Computed values

According to r²SCAN+DMFT at 600 K, paramagnetic, Cs4Ni3F10 in Cmce has a largest instantaneous local moment along one axis by DMFT of 1.95 μB, a paramagnet's largest lasting local moment along one axis by DMFT of 1.94 μB and a gap of the paramagnet by DMFT of 7.29 eV. At the r2SCAN level, CaPtSi3 (calcium platinum silicide) in I4mm, tetragonal shows a shear modulus of 48.8 GPa and a Young's modulus of 128 GPa. According to r2SCAN, a (102)-oriented surface of V8MoTc2 intermetallic in C2/m, monoclinic has a work function of 4.00 eV. According to r²SCAN+rVV10, ordered MgTe0.25Se0.75 in R-3m, rhombohedral has a density of 4.42 g/cm³, an energy above competing phases of 34 meV/atom and a cohesive energy of 3.56 eV/atom. According to r²SCAN+U, Li3FeO3 (lithium iron oxide) in Pnma, orthorhombic has a shear modulus of 46 GPa and a Young's modulus of 116 GPa. At the r²SCAN+rVV10 level, LaBi5O9 (lanthanum bismuth oxide) in Cm, monoclinic shows a volume of 16.9 Å³/atom. According to r2SCAN, Gd2ZrO5 (gadolinium zirconium oxide) in Cmcm, orthorhombic (remark: not an altermagnet) has a spin polarisation of a current along its best direction of 0.00 %, a largest altermagnetic splitting of 0.00 eV and a mean altermagnetic splitting of 0.000 eV. At the r²SCAN+rVV10 level, CsSc2Cl7 (cesium scandium chloride) in P21/m, monoclinic shows a calculated band gap of 3.64 eV. At the r2SCAN level, Na2AlBO4 in I-4 shows a volume of 10.3 Å³/atom. At the r2SCAN level, BaRh2Cu intermetallic in R3m, rhombohedral shows a formation energy of -0.15 eV/atom. At the r²SCAN+rVV10 level, Bi2InSe4I in C2/m, monoclinic shows a volume of 28.8 Å³/atom. According to r²SCAN+U+rVV10, Zn5O2(AsO4)2 in P-1, triclinic has a calculated band gap of 2.23 eV. According to a photovoltaic cell's simulation (drift-diffusion, with HSE06's gap and AMSET on r²SCAN's bands), SiTe in Cmc21, orthorhombic has a cell efficiency under the laser at 520 nm of 16.0 %, a fill factor under the laser at 520 nm of 74 %, a short-circuit current per watt under the laser at 520 nm of 405 mA/W and an open-circuit voltage under the laser at 520 nm of 0.53 V. According to r2SCAN, V3WIr4 intermetallic in Cmmm, orthorhombic has a bulk modulus of 305 GPa. According to r²SCAN+DMFT at 600 K with a fixed double counting, paramagnetic, Ti4N in Cmmm has a paramagnet's gap by DMFT of 0.0 eV, a mass enhancement by DMFT of 1.17, an electronic heat capacity coefficient γ by DMFT, per formula unit of 6.5 mJ/(mol K²), a largest instantaneous local moment along one axis by DMFT of 1.59 μB and a paramagnet's largest lasting local moment along one axis by DMFT of 0.11 μB. According to r²SCAN with independent particles and HSE06's gap, where absorption reaches 1 per μm, breyite (CaSiO3) (gap: HSE06, wavelength: 589, thickness: 500) (remark: 0.59 eV above the gap) has a photon energy at which absorption reaches 1 per μm of 7.19 eV. According to r2SCAN, Ca2CrNbO6 (calcium chromium niobium oxide) in P21/c, monoclinic has a bulk modulus of 183 GPa. According to AFQMC on the volume (with the RPA's size correction), MgZrO3 in R3c has a bulk modulus by AFQMC of 163.9 GPa, a volume by AFQMC of 11.50 Å³ per atom and a correction by AFQMC to the volume of 0.1 %. According to r2SCAN, Y7ScO12 (yttrium scandium oxide) in C2/c, monoclinic has a density of 4.91 g/cm³, an energy above competing phases of 14 meV/atom and a cohesive energy of 7.21 eV/atom. According to r2SCAN, a (001)-oriented surface of La2RuN3 (lanthanum ruthenium nitride) in Immm, orthorhombic has a surface energy of 1.07 J/m2. When MnNiSb (F-43m) is measured, the ordered moment is 3.85 μB (for Mn, XMCD sum rules) and the saturation magnetisation is 0.84 T (cubic, 298 K). According to r2SCAN, half-Heusler MnNiSb has a largest atomic moment of 3.89 μB, a magnetisation of 0.93 T, a size of the spin polarisation at Fermi level of 55 % and a lead of parallel spins over the best other order of 161.4 meV per magnetic atom. At the r2SCAN level, Zr3Te4 (zirconium telluride) in Cmmm, orthorhombic shows a shear modulus of 33 GPa and a Young's modulus of 85 GPa. According to r²SCAN+rVV10, CaC2-III(111) surface has an ionization potential of 5.40 eV. At the r²SCAN+DMFT at 600 K with a fixed double counting level, MnPdGe (manganese palladium germanide) in P-62m, hexagonal shows a magnetic ions' share of the states at the poorer edge of the gap by DMFT, taken as 0 if there is no gap or a wide band sets it of 0.00 % and a mean lasting moment of the Mn atoms by DMFT of 3.47 μB.